Simulation summary

Calculations on Pd2CaO5 in Cmcm, orthorhombic with DFT-r2SCAN yield a computed Eg (direct) of 1.21 eV. Calculations on Tl2Cd3ZnO10B2 in Pbam, orthorhombic with DFT-HSE06 yield a computed Eg (direct) of 2.08 eV and a computed E_gap with SO coupling of 2.04 eV. Calculations on RbSc3Ta2Te2O16 in P2/c with DFT-r2SCAN yield a computed Eg (direct) of 2.50 eV and a computed E_gap with SO coupling of 2.51 eV. Calculations on GaAgSeS in Cc, monoclinic with DFT-HSE06 yield a computed Eg (direct) of 1.78 eV, a volumetric mass density of 5.13 g cm⁻³ and a formation energy with respect to competing phases of 4 meV per atom. Experimentally, GaAgSeS (alloy, I-42d) has a band gap of 2.33 eV (nanostructure, UV-vis absorption edge extrapolation). Calculations on Na4Al3Ge3O14N in P-4, tetragonal with DFT-HSE06 yield a computed Eg (direct) of 4.96 eV and a computed E_gap with SO coupling of 4.96 eV. With DFT-HSE06, we obtain for orthorhombic TiSmO3 (remark: 4f levels left out) a computed Eg (direct) of 1.96 eV. With DFT-HSE06, we obtain for double perovskite Ba2YSbO6 in Fm-3m a computed Eg (direct) of 5.73 eV and a computed E_gap with SO coupling of 5.73 eV. Calculations on Ce3P4O16 in P3221, trigonal with DFT-r2SCAN yield a computed Eg (direct) of 1.61 eV.